Computed values

compound, symmetry, system, functional, remark, result, measured
WNbMo2, P2/m, -, DFT-LDA, -, calculated Eg 0.00 eV, -
Ni3ISn2N, R3m, -0.5% uniaxial strain along [1-100], MACE-MPA-0 (machine-learned potential), -, volume 17.3 A^3/atom, -
TaGeSi, Fdd2, -, DFT (PBEsol), -, calculated Eg 0.00 eV, "TaGeSi (phase not stated): band gap 0 eV (metallic, no gap)"
platinum diantimonide, "Pa-3, #205", at the lattice parameters of PtBi2, DFT (PBEsol), without LO-TO splitting, maximum zone-center phonon frequency (no LO-TO splitting) 161 cm⁻¹, "unstrained PtSb2 (Pa-3): highest zone-centre phonon 202 cm⁻¹ (single crystal, 295 K, far-infrared reflectivity)"
HfCoNiSi2, I-4m2, "-2.4% biaxial strain in the (001) plane, other dimensions held", DFT (PBEsol), -, density of states within about 0.2 eV of the Fermi energy 0.673 states/eV per atom; strain energy per atom 21.02 meV/atom; average of the two in-plane principal stresses (tension taken as positive) -11.40 GPa, -
ordered Si0.5Ge2.5N4, "Pm, #6", -, PET-MAD-S 1.6+D3(BJ) (machine-learned potential), -, volume 11.9 A^3/atom, -
Ge2Bi2Te5, "Cm, #8", uniaxial [010] strain of -1%, DFT (PBEsol), -, volume 31.1 A^3/atom, -
ZnInMnO4, "Imma, #74", -, PBE+U, -, ΔHf -1.90 eV/atom, -
YLuSe2F2, "R-3m, #166", under biaxial strain of +1.6% in the (0001) plane, r²SCAN+D3(BJ), -, directionally averaged hole effective mass (harmonic mean) 0.445 m0, -
Sc2In3AlN6, Pmmm, -, PBE0, -, calculated Eg 2.63 eV, -
CuIn5O8, "F-43m, #216", "under uniaxial strain of +1.5% in the [001] direction, other dimensions fixed", MACE-MPA-0 (machine-learned potential), -, "strain energy per atom 1.492 meV/atom; uniaxial stress (+ tensile, − compressive) 2.256 GPa", -
RbNaH2O2, Pm, -1% uniaxial strain along [001], DFT (PBE), -, "strain energy per atom 0.145 meV/atom; uniaxial stress (+ tensile, − compressive) -0.226 GPa", -